When Ta2Ni (I4/mcm) is measured, the band gap is 0 eV (C16, a metal, no gap). Calculations on CuAl2-type Ta$_{2}$Ni with optB86b-vdW yield a calculated energy gap of 0.0 eV.

Experimentally, Ti2Sn (P63/mmc) has a volume of 17.81 Å³/atom (diffraction). With DFT-HSE06, we obtain for Ti$_{2}$Sn intermetallic (I4/mmm, #139) an atomic volume of 18 Å^3/atom.

Calculations on RbKBaSrI$_{6}$ (R3, #146) with MACE-MPA-0 (machine-learned potential) yield a compression modulus of 13 GPa.

Calculations on Ag$_{2}$Al$_{2}$S$_{2}$TeSe (P1, #1) with PET-OMAD-S (machine-learned potential) yield an isotropic shear modulus μ (Hill approximation) of 18.10 GPa, a polycrystalline Young's modulus (Hill) of 49.17 GPa, a Hill-averaged Poisson ratio of 0.358, a polycrystalline longitudinal sound velocity of 4.148 km s⁻¹, a polycrystalline transverse sound velocity of 1.950 km s⁻¹ and an elastic Debye temperature θ$_{D}$ of 227.9 K.

Calculations on L12 PtCu$_{3}$ (biaxially strained by +2.4% in the (001) plane) with DFT-HSE06 yield an atomic volume of 13 Å^3/atom.

With SevenNet-l3i5 (machine-learned potential), we obtain for BaSr3Au4Sn2 (C2) a formation energy of -0.8 eV per atom.

Calculations on NbW$_{5}$Mo$_{2}$ intermetallic (I4/mmm, #139) with DFT-r2SCAN yield an atomic volume of 16 Å^3/atom.

Experiment gives GaN (P63mc) a volume of 11.52 Å³/atom (diffraction). Calculations on gallium nitride (P4$_{2}$/mnm, #136) with PET-OMat-S (machine-learned potential) yield an atomic volume of 12 Å^3/atom.